Formula & Symmetry & Case & Functional & Remark & Result & experiment \\
\hline
monoclinic bismuth sulphide & C2/c, #15 & - & LDA & doubtful: it includes the strain energy of another functional's geometry & enthalpy of formation -0.38 eV atom⁻¹ & Bi2S3 (Pnma): formation enthalpy -143.1 kJ/mol (298 K, tabulated standard enthalpy of formation) \\
ScAgZn2 & Fm-3m & - & r2SCAN & - & calculated VBM–CBM gap 0.00 eV & - \\
cubic Zn3IrSn8 & Pm-3m, #221 & - & MACE-MPA-0 (machine-learned potential) & - & bulk modulus K 54 GPa & - \\
tetragonal SrCu2O2 & I41/amd, #141 & uniaxial strain ε = +2% along [001] & PBEsol & - & atomic volume 14.4 A^3/atom & - \\
monoclinic Ag2CdSiSSe3 & Cm, #8 & +2% biaxial (001) strain at constant perpendicular cell length & PBEsol & - & min. optical phonon freq. at Γ (imag. as negative) 33.69 cm^-1 & - \\
Ti3RuAg4 & P4/mmm & - & PBEsol & without LO-TO splitting & maximum zone-center phonon frequency (no LO-TO splitting) 267 cm^-1 & - \\
tetragonal MnSnAl & P42/mmc, #131 & - & r2SCAN & doubtful & polycrystalline shear modulus in the Voigt-Reuss-Hill approximation 48.44 GPa; Young's modulus E in the Hill approximation 119.7 GPa; elastic stiffness constant C11 171.1 GPa; elastic stiffness constant C12 11.56 GPa; elastic stiffness constant C13 41.01 GPa; elastic stiffness constant C33 149.7 GPa & - \\
Fe2Ni3Pd & P4/mmm & - & PBEsol & - & polycrystalline transverse sound velocity 3.098 km s⁻¹; Θ_D (elastic) 457.8 K & - \\
trigonal TaZr2Se6 & P-3m1, #164 & - & r²SCAN+D3(BJ) & without LO-TO splitting & maximum zone-center phonon frequency (no LO-TO splitting) 280 cm^-1 & - \\
PbZn3O4 & P-4m2 & - & MACE-MPA-0 (machine-learned potential) & - & min. optical phonon freq. at Γ (imag. as negative) 48.15 cm^-1 & - \\
tetragonal ScZrTaO6 & P42nm, #102 & - & r2SCAN & - & unit-cell parameter a 4.799 Å; unit-cell edge length c 9.518 Å; D_calc 6.258 g/cm3; average nearest-neighbour interatomic distance 2.015 Å & - \\
orthorhombic WNbCSi & Pmm2, #25 & - & HSE06 & doubtful: it includes the strain energy of another functional's geometry & enthalpy of formation -0.07 eV atom⁻¹ & - \\
monoclinic ordered SnS1.5Te0.5 & C2/m, #12 & - & rVV10 & - & DOS within ~0.4 eV of E_F 0.235 states/eV per atom; highest Γ-point phonon frequency of the simulation cell 284.1 cm^-1 & - \\
MgZnSi2Sb3P & P1 & +1.6% uniaxial strain along [001], other dimensions held & PET-MAD-S 1.6+D3(BJ) (machine-learned potential) & without LO-TO splitting & maximum zone-center phonon frequency (no LO-TO splitting) 420 cm^-1 & - \\
La2LiZnSi2 & P-6m2 & on the lattice of La2CuZnSi2 & WC & - & DOS within ~0.2 eV of E_F 0.761 states/eV per atom & - \\
Cd3Mg2SeTe4 & I-4m2 & at 1 GPa & M06-SX & - & calculated E_g^dir 2.078 eV & - \\
LaLu2In & P4/mmm & - & MACE-MPA-0 (machine-learned potential) & - & bulk modulus K 46 GPa & - \\
hexagonal yttrium disilicide & P6/mmm, #191 & applied [0001]–[1-100] shear of +1.2% & r2SCAN & - & calculated VBM–CBM gap 0.00 eV & unstrained YSi2 (phase not stated): band gap 0 eV (metallic, no gap) \\
orthorhombic In4Ga2P3Sb3 & Pmm2, #25 & - & HSE06 & - & calculated E_g^dir 0.398 eV; hole effective mass m_h* harmonically averaged over directions 0.098 m₀ & - \\
monoclinic CuAgB2O4 & C2, #5 & - & rVV10 & - & v_L (polycrystal) 4.728 km s⁻¹; polycrystalline transverse sound velocity 2.298 km s⁻¹; Θ_D (elastic) 337.2 K & - \\
Sr2NbO4 & I4/mmm & - & r²SCAN+D3(BJ) & - & atomic volume 14.4 A^3/atom & - \\
cubic ZrVW4 & F-43m, #216 & lattice fixed to that of ZrNbW4 & PBEsol & - & bulk resistivity at room temperature 23.2 μΩ-cm & - \\
Ag2ZnSnTe4 & I-4 & +2.25% biaxial strain in the (001) plane & PET-OMat-S (machine-learned potential) & - & atomic volume 33.6 A^3/atom & - \\
trigonal KRhTe2 & P-3m1, #164 & - & r2SCAN & - & effective mass of electrons 0.28 m₀ & - \\